We ran DFT-HSE06 on MgPb3SnS5 (R3m, no. 160) (under uniaxial strain of -1.2% in the [0001] direction) and found that its theoretical Eg^dir is 0.705 eV, its strain energy per atom is 0.739 meV atom⁻¹ and its uniaxial normal stress (compression negative) is -0.807 GPa. We ran DD-r2SCANH on Cs2Na3H5 (C2/m, no. 12) and found that its theoretical Eg^dir is 5.383 eV. Experimentally, unstrained GaN (wurtzite, P63mc) has a band gap of 3.5 eV. We ran GLLB-SC on gallium nitride (ε_biax = -1% in the (10-10) plane) and found that its theoretical Eg^dir is 3.261 eV. Experimentally, unstrained AlSb (zincblende, F-43m) has a smallest direct gap of 2.22 eV (298 K, electroreflectance). When wurtzite AlSb (P63mc) (+1.5% biaxial strain in the (0001) plane, other dimensions held) is calculated with rSCAN, the theoretical Eg^dir is 1.186 eV. When Ba2LaTaO6 (R-3, no. 148) ((0001) plane strained biaxially by -3%, remaining dimensions unchanged) is calculated with DFT-HSE06, the theoretical Eg^dir is 5.089 eV. When lead dioxide (Pnnm, no. 58) is calculated with HISS, the theoretical Eg^dir is 1.610 eV. We ran mBJ on BaCaAs2 (P-6m2, no. 187) and found that its theoretical Eg^dir is 1.107 eV. We ran HSE06+D3(BJ) on ZrTeSe4 (C2/m, no. 12) and found that its theoretical Eg^dir is 0.796 eV and its hole effective mass mh* harmonically averaged over directions is 0.145 mₑ. We ran DFT-r2SCAN on ZrSiGe2O8 (Immm) (at 5 GPa) and found that its theoretical Eg^dir is 3.303 eV. When BaLaAgS3 (Cmcm, no. 63) (under uniaxial strain of -3% in the [001] direction) is calculated with DD-RSH-CAM, the theoretical Eg^dir is 3.416 eV. We ran evGW0@PBEsol on Sc2InN3 (P-3m1, no. 164) (under 4 GPa pressure) and found that its theoretical Eg^dir is 3.324 eV. When Lu5ScWO12 (P1) is calculated with DFT-HSE06, the theoretical Eg^dir is 4.499 eV. We ran HSE03 on InAlPSb (Pmm2, no. 25) (under 3 GPa pressure) and found that its theoretical Eg^dir is 0.819 eV. When SrAgAsO4 (Cmcm, no. 63) (using the CaAgAsO4 cell parameters) is calculated with DFT-PBEsol, the theoretical Eg^dir is 2.300 eV. We ran DFT-HSE06 on scheelite-type barium tungstate and found that its theoretical Eg^dir is 6.465 eV. When In3Al2Sb5 (I-4m2, no. 119) is calculated with PBEsol+D3(BJ), the theoretical Eg^dir is 0.471 eV. We ran DFT-HSE06 on GaAl4N5 (R3m) and found that its theoretical Eg^dir is 4.552 eV. When CsRbNa2Ti2O6 (Amm2, no. 38) (uniaxially strained by +3.6% along [100], zero transverse strain) is calculated with DFT-HSE06, the theoretical Eg^dir is 5.261 eV. We ran DFT-HSE06 on SrZnCdF6 (P312, no. 149) (ε_biax = +2% in the (0001) plane) and found that its theoretical Eg^dir is 6.674 eV, its strain energy per atom is 3.323 meV atom⁻¹ and its mean in-plane stress (negative in compression) is 1.716 GPa. We ran r2SCAN+D3(BJ) on bismuth selenochloride (P6_3mc, no. 186) and found that its theoretical Eg^dir is 1.635 eV. When Sn5S2Se2Te (R3m, no. 160) is calculated with HISS, the theoretical Eg^dir is 0.481 eV. We ran DFT-HSE06 on In2PbCl6 (R3) and found that its theoretical Eg^dir is 3.974 eV and its hole effective mass mh* harmonically averaged over directions is 2.219 mₑ. We ran r2SCAN+SOC on TlInCd2F4Cl2 (I4mm) (at 4 GPa) and found that its theoretical Eg^dir is 2.553 eV. When FrKBr2 (R-3m, no. 166) (using the FrKCl2 cell parameters) is calculated with r2SCAN+D3(BJ), the theoretical Eg^dir is 4.852 eV. We ran GW (G0W0 from r2SCAN) on CdHg3ZnS5 (R3m, no. 160) (under 1 GPa pressure) and found that its theoretical Eg^dir is 0.754 eV. As measured, unstrained MgO (rock salt, Fm-3m) has a band gap of 7.7 eV. We ran GW (G0W0 from r2SCAN) on MgO (Fm-3m) (+1.6% uniaxial strain along [110]) and found that its theoretical Eg^dir is 7.544 eV. When rubidium tetrafluorozincate (I4/mmm, no. 139) (using the Rb2CdF4 cell parameters) is calculated with vdW-DF2, the theoretical Eg^dir is 4.580 eV. When SnSiO3 (R-3, no. 148) (using the ZnSiO3 cell parameters) is calculated with evGW0@r2SCAN (remark: doubtful: a control may not isolate what it is meant to, or may not be quite as described), the theoretical Eg^dir is 1.852 eV. We ran DFT-PBEsol on RbY2InS4 (P-6m2, no. 187) ((11-20) plane strained biaxially by +2%, remaining dimensions unchanged) and found that its theoretical Eg^dir is 2.278 eV. We ran DSH on TeSe3O8 (Ama2, no. 40) and found that its theoretical Eg^dir is 6.075 eV. We ran DFT-r2SCAN on CsAg2ScP2O8 (P-3m1) and found that its theoretical Eg^dir is 3.074 eV. When NaYIn2Br6 (R3, no. 146) is calculated with HISS, the theoretical Eg^dir is 4.558 eV.